Computed values

Calculations on Mo1 O5 P1 (No. 62) with r²SCAN+U yield a Mo 4d orbital occupancy per atom of 3.5, a centroid of the occupied Mo 4d PDOS (E_VBM = 0) of -4.87 eV, a P 3p orbital occupancy per atom of 1.0, a centroid of the occupied P 3p PDOS (E_VBM = 0) of -6.31 eV, an O 2p orbital occupancy per atom of 4.9 and a centroid of the occupied O 2p PDOS (E_VBM = 0) of -4.07 eV.
Calculations on potassium hexabromorhenate(IV) (No. 12) with r²SCAN+rVV10 yield a formation energy per atom of -1.2 eV per atom. Experimentally, K2ReBr6 (Fm-3m) has a formation enthalpy of -1036 kJ/mol (solution thermochemistry).
With r²SCAN, we obtain for Ge3 Pt2 Sc2 (No. 63) an absorption cross section per particle volume (C_abs/V) for a small sphere immersed in water, 400 to 700 nm of 12 μm²/μm³ and an absorption cross section per particle volume (C_abs/V) for a small sphere immersed in water, 700 to 1350 nm of 4.8 μm²/μm³.
With r²SCAN, we obtain for Ag3 Ga1 (No. 187) a mean Bader basin volume V_Bader of Ag of 17.5 Å³ and a mean Bader basin volume V_Bader of Ga of 15.7 Å³.
Calculations on Ba1 Ca2 Ga2 Zn2 (No. 166) with r²SCAN yield a bulk modulus of 34 GPa.
With r²SCAN+rVV10, we obtain for Fr1 Li1 Po2 Zn1 (No. 119) a convex hull distance ΔE_hull of 0.0 meV atom⁻¹, a crystal density of 7.03 g cm⁻³ and a formation energy with SOC of -0.755 eV per atom.
Calculations on Hf2NbZn (P4/mmm) with r²SCAN yield a mean imaginary part of the interband dielectric function from 800 to 2500 nm of 32.
With r²SCAN, we obtain for Ba1 Ca1 In1 Zn1 (No. 216) an ε″ (interband, 3 eV) of 5.2 and an ε″ (interband, 5 eV) of 3.7.
Calculations on Mg3HgS4 (Pmn21) with r²SCAN yield a density of states effective mass for electrons of 0.30 m_0, a conduction band effective density of states Nc at 300 K of 4.2e+18 per cm³, an energy offset of the second conduction band from the first of 0.68 eV, a hole mass of 1.8 m_0, a mh* (DOS) of 2.5 m_0 and a 300 K effective density of valence-band states NV of 9.7e+19 per cm³.
With r²SCAN+U, we obtain for Cl6 U1 Y1 (No. 148) a shortest Y–Cl bond length of 2.65 Å and a shortest U–Cl bond length of 2.78 Å.
Calculations on In1 Ni2 Ta1 (No. 123) with r²SCAN yield an ε″ (interband, 3 eV) of 20 and an ε″ (interband, 5 eV) of 12.
Calculations on lutetium nickelate (No. 74) with r²SCAN+U yield a d ln μ/d ln V of the magnetic moment μ of 1.31 and a hydrostatic bulk modulus of 176 GPa.
With r²SCAN, we obtain for Ge1 Ir1 La1 (No. 198) an ε″ (interband, 3 eV) of 13 and an ε″ (interband, 5 eV) of 7.7.
Calculations on Au1 Ca1 Cu1 (No. 187) with r²SCAN yield a maximum ρλ over the transport axes of 19.4 ×10⁻¹⁶ Ω m².
Calculations on V (P63/mmc) with r²SCAN yield a dip position in the reflection spectrum of 470 nm and a R at the reflectance dip of 55 %.
Calculations on Cs1 F6 Po1 (No. 166) with r²SCAN yield an electric field gradient Vzz at Cs of 5.54 ×10²¹ V/m², an asymmetry parameter η of the Cs EFG tensor of 0.00, a Cs NQCC (absolute value) of 0.459 MHz, a max. NQR freq. (Cs) of 0.098 MHz, an electric field gradient Vzz at Po of -4.72 ×10²¹ V/m² and an asymmetry parameter η of the Po EFG tensor of 0.00.
Calculations on Ga1 Nb1 Zn1 (No. 129) with r²SCAN yield a V/N of 16 Å^3/atom.
With r²SCAN, we obtain for Ge2 Pd2 Yb1 (No. 139) a Ge 4s orbital occupancy per atom of 1.3, an EF-referenced center of mass of the occupied Ge 4s partial DOS of -9.28 eV, a Ge 4p orbital occupancy per atom of 2.8 and an EF-referenced center of mass of the occupied Ge 4p partial DOS of -3.49 eV.
Calculations on Cs3PbBi2 (Ibam) with r²SCAN+rVV10 yield a Pb-6s N(EF) per eV per Pb atom of 0.39, a Pb-6p N(EF) per eV per Pb atom of 0.051, a Bi-6s N(EF) per eV per Bi atom of 0.011 and a Bi-6p N(EF) per eV per Bi atom of 1.03.
Calculations on Ag1 La4 Sc1 (No. 123) with r²SCAN yield a perceptual lightness L* of 84, an a* (CIELAB colour) of 0.00, a CIELAB yellow-blue coordinate b* of 2 and a chroma (C*ab) of 2.
Calculations on ZrNiRhPd (Pmmm) with r²SCAN yield an average Zr Bader charge of 1.72 e, an average Ni Bader charge of -0.24 e, an average Rh Bader charge of -0.77 e and an average Pd Bader charge of -0.71 e.
Calculations on As2 K4 Mn1 S8 (No. 13) with r²SCAN+rVV10 yield a net spin moment of 0.0 μ_B/atom.
Calculations on Li2 P2 Th1 (No. 164) with r²SCAN yield a Th 6d orbital occupancy per atom of 2.5, a Th 5f orbital occupancy per atom of 0.6, a centroid of the occupied Th 5f PDOS (E_VBM = 0) of -0.84 eV, a P 3p orbital occupancy per atom of 4.2 and a centroid of the occupied P 3p PDOS (E_VBM = 0) of -1.34 eV.
With r²SCAN, we obtain for Ca3Ga2Sn4 (C2/m) a DOS at the Fermi level of 0.36 per eV per atom.
Calculations on CaZn2Sn2 (C2/m) with r²SCAN yield a dip position in the reflection spectrum of 550 nm and a R at the reflectance dip of 58 %.
Calculations on CaLaRhCu (Amm2) with r²SCAN yield a maximum ρλ over the transport axes of 17.4 ×10⁻¹⁶ Ω m².
With r²SCAN, we obtain for H2 Na1 Rb1 S2 (No. 87) a computed bandgap energy of 3.9 eV.
Calculations on niobium gallium carbide (No. 166) with r²SCAN yield a mean Bader basin volume V_Bader of Nb of 13.7 Å³, a mean Bader basin volume V_Bader of Ga of 20.0 Å³ and a mean Bader basin volume V_Bader of C of 11.1 Å³.
With r²SCAN with spin–orbit coupling, we obtain for Al1 S4 Ta1 (No. 10) a r2SCAN gap with SOC of 0.17 eV.
Calculations on Au2 Cu1 Sr2 (No. 71) with r²SCAN yield a V/N of 25 Å^3/atom.
Calculations on Li2CO3 (P63/mcm) with r²SCAN yield an electric field gradient Vzz at Li of -0.102 ×10²¹ V/m², an asymmetry parameter η of the Li EFG tensor of 0.00, a Li NQCC (absolute value) of 0.099 MHz, a max. NQR freq. (Li) of 0.050 MHz, an electric field gradient Vzz at C of 3.34 ×10²¹ V/m² and an asymmetry parameter η of the C EFG tensor of 0.00.
With r²SCAN+rVV10, we obtain for Al2TeS2 (I41md) a shear modulus μ of 24.0 GPa, a Young's modulus of 57.9 GPa, a Poisson ratio (ν) of 0.21, a crystal density of 3.24 g cm⁻³, a hydrostatic bulk modulus of 33.0 GPa and a universal anisotropic index of 0.18.